non-SCC DFTB (tight binding) gives O₂Si (I4̄2d) (uniaxial [110] strain of +3%) a strain energy of 1.945 meV per atom and a σ_uniaxial (tensile > 0) of 1.492 GPa.
SevenNet-0 (machine-learned potential) gives ordered CuGaS₀.₅Se₁.₅ (C2) a heat of formation of -0.51 eV per atom.
MACE-MPA-0 (machine-learned potential) predicts that Rb4PbP2 (R-3m) has a C44 of 6.32 GPa, a Poisson's ratio (Voigt–Reuss–Hill average) of 0.301, an aggregate compressional wave velocity V_P of 2.322 km s⁻¹, a v_t (polycrystal) of 1.239 km s⁻¹ and a θ_D from the mean sound velocity of 116.0 K.
r²SCAN predicts that Cd₃S₃SnTe (R3m) has a calculated lowest direct bandgap of 1.977 eV.
LDA gives Na₂Se₄SnZr (P2/m) an average volume per atom of 23.6 Å³ per atom.
r²SCAN gives FeV₅ (Cmmm) a theoretical density of 6.850 g/cm^3, an avg. NN distance r_NN of 2.487 Å, a cell parameter a of 4.201 Å, a lattice parameter b of 12.31 Å, a unit-cell edge length c of 2.912 Å and a mean distance between the iron site and the 14 closest atoms of 2.688 Å.
r2SCAN+SOC gives ordered Mo₀.₅W₀.₅N (P6̄m2) (cell parameters taken from ZrWN₂) a calculated electronic band gap of 0.00 eV.
r²SCAN predicts that Hf₂O₈PbSi (Cmm2) has a lowest zone-center optical phonon frequency (negative if imaginary) of 68.94 cm⁻¹, an average κ_L at 300 K of 7.827 W m⁻¹ K⁻¹ and an average κ_L at 300 K (isotopically pure) of 7.846 W m⁻¹ K⁻¹.
r2SCAN-L predicts that ordered ZnS₀.₅Se₀.₅ (R3m) has an average volume per atom of 21.3 Å³ per atom.
r²SCAN gives AgCuIn₂Se₂Te₂ (P1) a heat of formation of -0.45 eV per atom.
PBEsol gives LaPtSn (P6̄m2) (-1.2% equibiaxial strain in (112̄0)) a lowest zone-center optical phonon frequency (negative if imaginary) of 80.92 cm⁻¹.
HSE06 predicts that InIr₂Ti (P4/mmm) (remark: doubtful: it includes the strain energy of another functional's geometry) has a heat of formation of -0.63 eV per atom.
r2SCANh predicts that BSb (P4₂/mnm) has a calculated electronic band gap of 1.18 eV.
r2SCAN+D3(BJ) gives CuS₃Sn (R3̄) (uniaxial [0001] strain of -1.5%) (remark: without LO-TO splitting) a maximum zone-center phonon frequency (no LO-TO splitting) of 351 cm⁻¹.
HSE06 gives Li2AuGa (F-43m) a density of electronic states g(E) within roughly 0.2 eV on either side of the Fermi level of 0.258 states/eV per atom and an average band velocity magnitude at E_F of 12.05 10⁵ m/s.
optB88-vdW gives Al₂PbS₄ (I422) a B_0 of 40 GPa.
rVV10 predicts that AsSeBr (P21/m) has a B_0 of 26 GPa.
HSE06 gives FHOZn (Pnma) (remark: doubtful: two programs disagree under PBEsol) a unit-cell edge length c of 4.705 Å. Experimentally, it has a = 10.228, b = 3.112, c = 4.716 Å (diffraction, on the paper's own axes).
r²SCAN gives Bi₃Ga₂In (I4̄m2) a theoretical density of 7.136 g/cm^3, an avg. NN distance r_NN of 2.789 Å, a cell parameter a of 4.582 Å, a unit-cell edge length c of 19.53 Å and a mean distance between the bismuth site and the 4 closest atoms of 2.812 Å.
SevenNet-l3i5+D3(BJ) (machine-learned potential) gives pyrite-type GeN₂ (+1% equibiaxial strain in (001)) an average volume per atom of 8.9 Å³ per atom.
HSE06 predicts that InO₄Ta (C2/m) has a calculated electronic band gap of 5.18 eV.
PBEsol predicts that InOSr₃ (Pm3̄m) has a direction-averaged Drude plasma frequency of 2.865 eV, a direction-averaged ρλ of 21.82 10⁻¹⁶ Ω m² and a Poisson's ratio (Voigt–Reuss–Hill average) of 0.317.
LDA predicts that CaGaPdZn (R3m) has a calculated electronic band gap of 0.00 eV.
r²SCAN gives CoIrNb (P6₃/mmc) a density of electronic states g(E) within roughly 0.2 eV on either side of the Fermi level of 0.741 states/eV per atom.
TASK gives Be₄Se₅Zn (R3m) an average electron effective mass of 0.35 mₑ.
r²SCAN gives Sr2OsGa (R3m) an ab-plane electron-phonon resistivity at 300 K of 21.43 μΩ cm, a phonon-limited electrical resistivity ρ_c at 300 K of 30.82 μΩ cm, a λ_ep of 0.254 and an electron mean free path (EMFP) at 300 K of 10.63 nm.
HSE06 gives AgCuScZn (F4̄3m) an average volume per atom of 16.5 Å³ per atom.
r²SCAN predicts that Sc2InGaO6 (P-3m1) (-3% uniaxial strain along [0001]) has an average volume per atom of 12.1 Å³ per atom.
r2SCAN+D3(BJ) predicts that MgPtV₆ (Pm3̄) has a heat of formation of -0.06 eV per atom.
HSE06 gives Cu₂GaRh (P4/mmm) (uniaxial [110] strain of +3%) an average volume per atom of 13.0 Å³ per atom.
r²SCAN predicts that KRhS₂ (P3̄m1) has a static k value of 10.5.
r²SCAN predicts that Cd₂SiTe₄ (I4̄2m) (remark: without LO-TO splitting) has a maximum zone-center phonon frequency (no LO-TO splitting) of 360 cm⁻¹.